DFT results

tetragonal sodium tetrahydridoborate (P4$_{2}$/nmc, No. 137) / DFT-HSE06 / mean atomic volume 9.2 Å3/atom
FeB-type lanthanum monosilicide / MS2 / mean atomic volume 25.2 Å3/atom [measured: volume 25.16 Å³/atom (diffraction)]
alpha-Sn$_{2}$Pd / r²SCAN+D3 / mean atomic volume 21.4 Å3/atom [measured: volume 21.37 Å³/atom (diffraction)]
Pt$_{3}$Er (Pm$\bar{3}$m, No. 221) / PBE+D3 / mean atomic volume 16.6 Å3/atom [measured: volume 16.63 Å³/atom (diffraction)]
MgO (Fm-3m) / PET-OMATPES (a learned potential that was trained on r²SCAN), at its own relaxed structure and not DFT's / mean atomic volume 9.3 Å3/atom [measured: volume 9.35 Å³/atom (300 K, diffraction)]
Li2In2SiS6 (Cc) / DFT-HSE06 / mean atomic volume 22.5 Å3/atom [measured: volume 21.87 Å³/atom (296 K, diffraction)]
LiSn2As2 (R-3m) / AM05 / mean atomic volume 23.0 Å3/atom
pyrite-type rhodium diselenide / revPBE+D3 / mean atomic volume 17.8 Å3/atom [measured: volume 17.84 Å³/atom (diffraction)]
cotunnite (plumbous chloride) / DFT-PBE / mean atomic volume 28.2 Å3/atom [measured: volume 25.91 Å³/atom (diffraction)]
iron monoxide (FeO) (Fm$\bar{3}$m, No. 225) / vdW-DF2 / mean atomic volume 10.6 Å3/atom [measured: volume 10.12 Å³/atom (298 K, diffraction)]
alpha-CdSO4 (Pmn21) / LAK / mean atomic volume 12.4 Å3/atom [measured: volume 12.12 Å³/atom (diffraction)]
monoclinic ZrO2 (P21/c) / PBEsol, at 300 K with vibrations, on the crystal relaxed again in that / mean atomic volume 11.7 Å3/atom [measured: volume 11.70 Å³/atom (diffraction)]
Sn$_{3}$Ce (Pm$\bar{3}$m, No. 221) / PBEsol, at 300 K with vibrations, on the crystal relaxed again in that / mean atomic volume 25.4 Å3/atom [measured: volume 26.14 Å³/atom (diffraction)]
caesium iodate (CsIO$_{3}$) (R3m, No. 160) / BEEF-vdW / mean atomic volume 23.3 Å3/atom [measured: volume 20.37 Å³/atom (296 K, diffraction)]
dicesium tin hexaiodide double perovskite / vdW-DF-cx / mean atomic volume 42.9 Å3/atom [measured: volume 43.67 Å³/atom (293 K, diffraction)]
antifluorite dirubidium sulfide (Fm$\bar{3}$m, No. 225) / r²SCAN+D4 / mean atomic volume 38.7 Å3/atom [measured: volume 37.31 Å³/atom (diffraction)]